Computed values

r²SCAN+D3(BJ) gives Bi4Se3SCl4 in Pm, No. 6 a volume of 27.6 Å³ per atom.

HSE predicts that La3LuAl4O12 in Im-3m, No. 229 has a volume of 10.5 Å³ per atom.

HSE predicts that LiPoO2Br in P21/m, No. 11 has a volume of 18.8 Å³ per atom.

SOGGA gives Li4Bi4Se3S in Cm a volume of 24.7 Å³ per atom.

GGA-PBEsol predicts that Ta3Al2 in P4/mbm, No. 127 has a volume of 16.6 Å³ per atom.

r²SCAN+D3(BJ) predicts that Ni3GeTe2 in P63/mmc has a volume of 17.9 Å³ per atom.

rVV10 predicts that Mo2ReSSe5 in Cm, No. 8 has a volume of 20.6 Å³ per atom.

GGA-PBEsol predicts that CeRuSiH in P4/nmm, No. 129 has a volume of 15.0 Å³ per atom.

SevenNet-l3i5 (machine-learned potential) predicts that KRuO3 in R-3m has a volume of 14.6 Å³ per atom.

r²SCAN+rVV10 gives Ti2ZrMoTe8 in P2/m, No. 10 (remark: not the ground state) a volume of 28.0 Å³ per atom.

MACE-MPA-0 (machine-learned potential) predicts that Pd2PtAl in P4/mmm, No. 123 has a volume of 15.1 Å³ per atom.

MACE-MPA-0 (machine-learned potential) predicts that α-Sr2VO4 has a volume of 13.7 Å³ per atom. As measured, Sr2VO4 (I4/mmm) has a volume of 13.22 Å³/atom (diffraction).

MACE-MPA-0 (machine-learned potential) predicts that Fe4AsP3Se4 in P1, No. 1 has a volume of 14.7 Å³ per atom.

HSE predicts that AgCd2AlS4 in I-42m, No. 121 has a volume of 23.4 Å³ per atom.

r²SCAN predicts that TaNb2Si4Ge2 in P1, No. 1 has a volume of 15.0 Å³ per atom.

r²SCAN gives ZnSiSbAs in I212121, No. 24 a volume of 24.4 Å³ per atom.

EAM (force field) predicts that Ta3Mo in Pmma has a volume of 17.3 Å³ per atom.

rev-vdW-DF2 predicts that NbMoSe3Te in Imm2 has a volume of 22.4 Å³ per atom.

GGA-PBEsol predicts that VMnCo2 in Fm-3m has a volume of 11.4 Å³ per atom.

GGA-PBEsol gives CaRu2O6 in P-31m, No. 162 a volume of 12.4 Å³ per atom.

PET-OMAD-S+D3(BJ) (machine-learned potential) gives W2MoSe3STe2 in Cm, No. 8 a volume of 19.7 Å³ per atom.

GGA-PBEsol predicts that AuAlSeS in Cm, No. 8 has a volume of 20.7 Å³ per atom.

r²SCAN predicts that PdPt3Sn8 in Pm-3m, No. 221 has a volume of 22.8 Å³ per atom.

r²SCAN gives BeGeP2 in Fdd2, No. 43 a volume of 17.5 Å³ per atom.

rVV10 predicts that PtOF2 in Pca21, No. 29 has a volume of 11.9 Å³ per atom.

GGA-PBEsol predicts that BaSrCu2O3 in P-1, No. 2 has a volume of 19.3 Å³ per atom.

r²SCAN gives Hf3Ru2Ga in P4/mmm, No. 123 a volume of 17.3 Å³ per atom.

GGA-PBEsol predicts that Sc4ZrRu5 in P4/mmm has a volume of 16.1 Å³ per atom.

GGA-PBEsol gives fluorite-type PtIn2 a volume of 21.4 Å³ per atom. Experiment gives it a volume of 21.37 Å³/atom (diffraction).

BEEF-vdW predicts that TaMnNi3Rh3 in Amm2 has a volume of 13.4 Å³ per atom.

MACE-MPA-0 (machine-learned potential) predicts that ordered ScMnSi0.25Ge0.75 in Pm, No. 6 (remark: not the ground state) has a volume of 16.5 Å³ per atom.

SG4 predicts that cadmium metavanadate (CdV2O6) in Amm2, No. 38 has a volume of 17.3 Å³ per atom. Experiment gives CdV2O6 (C2/m) a volume of 12.01 Å³/atom (diffraction).